Computed values

Task: estimate the PBEsol result for orthorhombic CdP₂ (uniaxial strain ε = -1% along [010]).
Answer: strain energy per atom 0.427 meV/atom and uniaxial tensile stress (negative in compression) -0.595 GPa

Task: estimate the PET-OMat-S (machine-learned potential) result for orthorhombic NiSi (space group Pmmn, orthorhombic) (remark: without LO-TO splitting).
Answer: top zone-centre optical mode 412 1/cm
When NiSi (Pnma) is measured, the highest zone-centre phonon is 398 cm⁻¹ (film, Raman scattering at room temperature).

Task: estimate the HISS+SOC result for trigonal Sc₂Ir₃Zn (space group P-3m1, trigonal).
Answer: calculated band gap 0.0 eV

Task: estimate the TM result for rhombohedral CsIrSe₂ (space group R3m, rhombohedral).
Answer: electron effective mass 0.39 m_e

Task: estimate the r2SCAN+D3(BJ)-ATM result for Ruddlesden–Popper Sr₃Ti₂O₇ (space group I4/mmm, tetragonal) ((001) biaxial strain, ε = -1.6%).
Answer: static dielectric constant 54
As measured, unstrained Sr3Ti2O7 (Ruddlesden-Popper n=2, I4/mmm) has a static permittivity of 57.9 (ceramic, 300 K, dielectric measurement).

Q: What does PBEsol give for hexagonal Sr₃BAsO₃ (space group P6₃/mmc, hexagonal)?
A: The lowest optical phonon frequency at Γ (imaginary shown as negative) is 60.87 1/cm, the average high-frequency dielectric constant is 5.100, the directionally averaged lattice thermal conductivity κL at room temperature is 2.565 W/(m·K), the phonon thermal conductivity perpendicular to the c-axis at room temperature is 2.671 W/(m·K), the κph ∥ c at room temperature is 2.352 W/(m·K) and the average κL at room temperature (isotopically pure) is 2.590 W/(m·K).

Q: What does PBEsol give for tetragonal GaVO₄ (space group I-4, tetragonal)?
A: The electron effective mass is 2.35 m_e.

Task: estimate the PET-OMat-S (machine-learned potential) result for tetragonal TaCu₂Al₃ (space group P4/mmm, tetragonal) (remark: without LO-TO splitting).
Answer: top zone-centre optical mode 293 1/cm

Task: estimate the r2SCAN+D3(BJ) result for monoclinic HfTeS₄ (space group C2/m, monoclinic).
Answer: a-axis length 13.35 Å, b 3.698 Å, c lattice constant 6.536 Å, mass density 5.098 g/cm3, ⟨dNN⟩ 2.570 Å and average distance from Te to its 6 nearest neighbors 2.642 Å

Q: What does PBEsol give for tetragonal MoAu₂Ag (space group P4/mmm, tetragonal)?
A: The elastic stiffness constant C13 is 162.6 GPa, the elastic stiffness constant C33 is 220.2 GPa, the elastic stiffness constant C44 is 67.89 GPa, the intraband plasma frequency ωp (isotropic average) is 5.844 eV, the ħω_p,ab is 6.427 eV and the c-axis Drude plasma frequency is 4.454 eV.

Task: estimate the r2SCAN result for Ca4Bi6O13 (space group Amm2) (remark: without LO-TO splitting).
Answer: top zone-centre optical mode 670 1/cm

Task: estimate the HSE06 result for SrCu2Se2 (space group P-3m1) (remark: without LO-TO splitting).
Answer: top zone-centre optical mode 183 1/cm

Q: What does MACE-MPA-0 (machine-learned potential) give for monoclinic Ag₂Fe₂SeTe₃ (space group C2, monoclinic) (remark: not the ground state)?
A: The formation enthalpy is 0.0 eV/atom.

Task: estimate the r2SCAN result for rhombohedral ordered Rb₂Se₀.₅Te₀.₅ (space group R-3m, rhombohedral) ((11-20) biaxial strain, ε = -2.4%).
Answer: strain energy per atom 3.851 meV/atom and average in-plane stress (tensile positive) -0.548 GPa

Task: estimate the PBEsol result for fcc Ru.
Answer: bulk elastic modulus 344 GPa
As measured, Ru (P63/mmc) has a bulk modulus of 320.8 GPa (298 K, isothermal).

Task: estimate the AM05 result for LiAuO2 (space group Cmcm).
Answer: electron effective mass 0.88 m_e